Calculated properties

According to GW (G0W0 from PBE), half-Heusler TiPtGe has a calculated E_g^dir of 2.139 eV.
At the HSE06@PBE level, trigonal ZrSnS2Se2 in P3m1, #156 shows a calculated E_g^dir of 1.553 eV.
According to rigid-ion Morse (force field), orthorhombic LS2 (Li2Si2O5) in Ccc2, #37 (biaxially strained by +2% in the (001) plane) has a V/N of 11.9 Å3/atom. When unstrained Li2Si2O5 (Ccc2) is measured, the volume is 11.23 Å³/atom (293 K, diffraction).
At the PBE+U level, tetragonal CsRb2Ni2F7 in I4/mmm, #139 shows a unit cell dimension a of 4.191 Å and a length of lattice vector c of 22.35 Å.
According to DFT (PBE), a two-dimensional structure of Ti2S2SeTe has a mean nearest-neighbour (NN) spacing of 2.501 Å, a thickness d from the bottommost to the topmost atom of 3.234 Å, a unit cell dimension a of 3.503 Å, a b-axis lattice constant of 6.128 Å and an average of the 6 shortest interatomic distances from the Ti site of 2.553 Å.
According to PBE+D3(BJ), monoclinic Ta2WS6 in Cm, #8 (biaxially strained by +2% in the (001) plane) has a unit cell dimension a of 5.753 Å, a b-axis lattice constant of 9.965 Å, a length of lattice vector c of 6.198 Å, a mass per unit volume of 7.256 g/cm3, a mean nearest-neighbour (NN) spacing of 2.440 Å and a shortest bond length from S to its first coordination sphere of 2.430 Å.
According to DFT (PBEsol), hexagonal zirconium(IV) silicate (ZrSiO4) in P6_3mc, #186 has a mass per unit volume of 2.167 g/cm3, a mean nearest-neighbour (NN) spacing of 1.682 Å, a unit cell dimension a of 5.840 Å, a length of lattice vector c of 9.511 Å and an average of the 4 shortest interatomic distances from the Zr site of 1.944 Å. Experimentally, ZrSiO4 (phase not stated) has a density of 4.7 g/cm³.
At the DFT-LDA level, trigonal Sn3Se4Te2 in P-3m1, #164 (biaxially strained by +2% in the (0001) plane) (remark: doubtful: the k-mesh, or the interpolation on it, may be too coarse) shows a density of electronic states g(E) within roughly 0.2 eV on either side of the Fermi level of 0.345 states/eV per atom.
According to r2SCAN+D3(BJ), orthorhombic NbMo2WSe8 in Pmm2, #25 (biaxially strained by +0.75% in the (010) plane) has a distance from molybdenum to the furthest atom in its first coordination sphere of 2.546 Å and an out-of-plane strain normal to (010) of -0.339 %.
At the DFT (PBEsol) level, tetragonal yttrium oxide chloride (YOCl) in P4/nmm, #129 (with the lattice vectors of CeOCl) shows a calculated E_g^dir of 4.698 eV.
According to SevenNet-0 (machine-learned potential), Zr2CTl in P63/mmc has a V/N of 18.9 Å3/atom.
At the r2SCAN meta-GGA level, In2Ge2O7 in Fd-3m (+3.6% biaxial strain in the (001) plane, other dimensions held) (remark: doubtful) shows a m_h* (harmonic average over directions) of 1.774 m_e and an energy relative to the unstrained structure of 40.79 meV per atom.
According to PBE+D3, a two-dimensional structure of Al5Ga3Te4Se4 (+1.6% in-plane biaxial strain) (remark: doubtful) has an E_vac − E_CBM of 3.90 eV.
According to MS2, orthorhombic Hf3SnO8 in I2_12_12_1, #24 (remark: doubtful: it includes the strain energy of another functional's geometry) has an energy relative to the C222 ordering of -1.174 meV per atom.
According to HSE06@PBE, orthorhombic ordered Sn0.5Si0.5O2 in Pmmm, #47 has a calculated bandgap energy of 3.73 eV.
At the r2SCAN meta-GGA level, trigonal Al2NP in P3m1, #156 (biaxially strained by +0.75% in the (0001) plane) (remark: doubtful: the gap is so narrow that the bands may be crossed or inverted) shows a calculated E_g^dir of 0.016 eV.